{"compound": "ordered Sb2S1.5SeTe0.5", "space_group": "P3m1", "system": "-0.75% uniaxial strain along [1-100]", "method": "MACE-MPA-0+D3(BJ) (machine-learned potential)", "volume [Å³/atom]": 26.4}
{"compound": "Y6MoO12", "space_group": "R-3", "method": "r²SCAN", "calculated smallest direct gap [eV]": 2.684}
{"compound": "HfVSn2S8", "space_group": "P3m1", "method": "r2SCAN+D3(BJ)", "volume [Å³/atom]": 21.5}
{"compound": "PbSb2O6", "space_group": "P-31m", "system": "-4.5% biaxial strain in the (0001) plane", "method": "r²SCAN", "volume [Å³/atom]": 14.1, "lab value": "unstrained PbSb2O6 (P-31m): volume = 14.54 Å³/atom (diffraction)"}
{"compound": "GeMn2Ni", "space_group": "P4/mmm", "method": "GGA-PBEsol", "lowest optical phonon at the zone centre (negative if imaginary) [cm⁻¹]": 176.5}
{"compound": "CMo2PrSi2", "space_group": "P4/mmm", "method": "PBEsol+DMFT", "largest lasting moment of a d shell in the paramagnet [μB]": 0.134, "largest instantaneous moment of a d shell [μB]": 1.723, "mass enhancement of the quasiparticles": 1.103}
{"compound": "Al2CuNi2Pd", "space_group": "Amm2", "method": "r2SCAN+rVV10", "energy of formation [eV/atom]": -0.44}
{"compound": "Ba2MnO8P2", "space_group": "C2/m", "system": "+1.6% biaxial strain in the (001) plane", "method": "GGA-PBEsol", "remark": "doubtful", "hole mass (harmonic mean over directions) [m_e]": 1.834}
{"compound": "ordered Zr2.5Ti0.5GaC", "space_group": "Amm2", "method": "GGA-PBEsol", "density of states within about 0.2 eV of the Fermi level [states/eV per atom]": 0.767, "shear modulus (Hill average) [GPa]": 84.58, "Young's modulus (Hill average) [GPa]": 211.5, "Poisson's ratio (Hill average)": 0.250, "longitudinal speed of sound in a polycrystal [km/s]": 6.199, "transverse speed of sound in a polycrystal [km/s]": 3.578}
{"compound": "ordered Ba0.75Ca0.25S", "space_group": "Pm-3m", "method": "r²SCAN", "volume [Å³/atom]": 31.0}
{"compound": "Ge2IrNi2Ti", "space_group": "P4mm", "method": "HSE12s", "density of states within about 0.2 eV of the Fermi level [states/eV per atom]": 0.688, "elastic constant C11 [GPa]": 217.7, "elastic constant C12 [GPa]": 178.3, "elastic constant C13 [GPa]": 194.6, "elastic constant C33 [GPa]": 255.1, "elastic constant C44 [GPa]": -450.4}
{"compound": "Ti4TaCrB4", "space_group": "P3m1", "method": "PET-OMat-S (machine-learned potential)", "remark": "without LO-TO splitting", "top optical phonon [cm-1]": 636}
{"compound": "C2N2Se2Sn", "space_group": "P-1", "method": "r2SCAN+rVV10", "volume [Å³/atom]": 21.0}
{"compound": "GaN2NiZr4", "space_group": "P-6m2", "method": "LDA", "calculated band gap [eV]": 0.00}
{"compound": "Se2Ti", "space_group": "P63/mmc", "method": "v2-sregTM", "density of states within about 0.2 eV of the Fermi level [states/eV per atom]": 0.343}
{"compound": "O7Pb2Ta2", "space_group": "C2/m", "method": "M05-2X", "calculated band gap [eV]": 6.99}